First-principles data

Task: estimate the HSEsol result for RuGe (space group P6/mmm).
Answer: volume per atom 16.0 Å³ per atom

Task: estimate the r2SCAN+rVV10 result for monoclinic lead metastannate (PbSnO3) (space group C2/m) (-1.5% (001) biaxial strain).
Answer: maximum first-shell bond length around tin 2.153 Å and lattice strain perpendicular to the (001) planes 1.149 %

Task: estimate the rVV10 result for rhombohedral La2GeBr2 (space group R-3m) (lattice fixed to that of La2SnBr2).
Answer: mh* (harmonic average over directions) 0.799 mₑ

Task: estimate the HSE06 result for HfZrO4 (space group Cmmm).
Answer: computed direct band gap 5.339 eV and mh* (harmonic average over directions) 1.845 mₑ

Task: estimate the PBEsol result for hexagonal CrRhAs (space group P-62m) (parallel spin configuration).
Answer: volume per atom 14.5 Å³ per atom
In the lab, CrRhAs (P-62m) shows a volume of 14.58 Å³/atom (diffraction).

Q: What does TPSS give for TiGeO4 (space group P-421m)?
A: The computed energy gap is 1.63 eV.

Task: estimate the HSE06 result for CaCrBr6 (space group R-3) (remark: doubtful: the run may have ended in a false, metastable or unconverged electronic or spin state).
Answer: computed energy gap 0.00 eV

Q: What does rSCAN give for Cs2NaCoC6N6 (space group Fm-3m)?
A: The volume per atom is 19.9 Å³ per atom.

Q: What does r²SCAN give for ψ-Au3In2?
A: The electronic DOS in a window of about ±0.2 eV centered on the Fermi energy is 0.258 states/eV per atom.

Task: estimate the r²SCAN result for trigonal carborundum (SiC) (space group P3m1) ([1-100] axis strained uniaxially by +1%).
Answer: electron effective mass m* 0.35 mₑ
Measurements on unstrained SiC (α, wurtzite, P63mc) find an electron mass of 0.6 m_e.

Q: What does M08-HX give for monoclinic LaInCu2Te4 (space group P2/m) (lattice fixed to that of YInCu2Te4)?
A: The optical absorption threshold at 10 per micron is 3.171 eV, the reflectance at 589 nm is 24.98 %, the n at 589 nm is 2.998, the optical extinction coefficient at a wavelength of 589 nm is 0.000, the n at 193 nm is 2.634 and the optical extinction coefficient at a wavelength of 193 nm is 2.250.

Q: What does PET-MAD-S 1.6 (machine-learned potential) give for rhombohedral MgCd3S2Se2 (space group R3m)?
A: The polycrystalline shear modulus in the Voigt-Reuss-Hill approximation is 35.29 GPa, the aggregate Young's modulus Y (VRH) is 91.00 GPa, the single-crystal elastic constant C11 is 119.0 GPa, the single-crystal elastic constant C12 is 47.67 GPa, the single-crystal elastic constant C13 is 48.31 GPa and the single-crystal elastic constant C33 is 121.6 GPa.

Task: estimate the HSE06 result for paramontroseite vanadium(IV) oxide (space group Pnma) (remark: doubtful).
Answer: computed energy gap 0.83 eV
Experiment gives VO2 (P21/c) a band gap of 0.7 eV (300 K).

Q: What does r²SCAN give for tetragonal Nb3W4Mo (space group I4/mmm)?
A: The electronic DOS in a window of about ±0.4 eV centered on the Fermi energy is 0.515 states/eV per atom.

Task: estimate the r²SCAN result for tetragonal Ca3Fe2O5Br2 (space group I4/mmm).
Answer: near-EF spin polarization -57.24 % and maximum local spin moment 3.961 Bohr magnetons

Q: What does r²SCAN give for orthorhombic VCu2 (space group Cmcm)?
A: The unit-cell parameter a is 7.604 Å, the length of lattice vector b is 4.560 Å, the c is 4.198 Å, the volumetric mass density is 8.124 g cm⁻³ and the average nearest-neighbor distance is 2.506 Å.